Simulation summary

1. Ni4Sn3Bi [Cm]: WC atomic volume 17 A^3/atom
2. Pt5CuP [P4/mmm]: PBEsol atomic volume 15 A^3/atom
3. RuYF6 [R-3m]: r2SCAN atomic volume 12 A^3/atom
4. Zr5Cu2Zn [I4/mmm]: PET-OMat-S (machine-learned potential) atomic volume 19 A^3/atom
5. HfV2C2 [R-3m], +1.5% uniaxial strain along [11-20]: PBEsol atomic volume 11 A^3/atom
6. C4H10N4Se2 [P-1], at 4 GPa: r2SCAN+D3(BJ) (remark: doubtful: the cell isn't fully relaxed) atomic volume 9 A^3/atom
7. TaV2W2Si10 [I4/mmm]: MACE-MPA-0 (machine-learned potential) atomic volume 13 A^3/atom
8. LaAlS3 [Pm-3m]: SevenNet-l3i5 (machine-learned potential) atomic volume 21 A^3/atom
9. L12 LaPd3: HSE06 atomic volume 19 A^3/atom [measured: volume 18.89 Å³/atom (diffraction)]
10. Ti6CrSb2 [Amm2], uniaxially strained by -2% along [001]: MACE-MPA-0 (machine-learned potential) (remark: doubtful: it relaxed to a cell whose proportions differ from the given one's by over 8%) atomic volume 18 A^3/atom
11. Ta5Ni [P4/mmm]: PBEsol atomic volume 16 A^3/atom
12. Hf2RuAl3 [P6_3/mmc]: HSE06 atomic volume 17 A^3/atom